Calculated properties

| Crystal | Symmetry | Theory | Computed band gap [eV] | observed |
|---|---|---|---|---|
| Cs2SrBr2Cl2 | I4/mmm | HSEsol | 5.65 | - |
| Tl2Hg3Se4 | Pbcn, no. 60 | HSE06 | 1.46 | Tl2Hg3Se4 (C2/c): optical gap 1.57 eV (at an unstated temperature) |
| ScH2 | Cmce, no. 64 | PBE | 0.00 | - |
| SrHgF3 | P-3m1, no. 164 | HSE06 | 2.56 | - |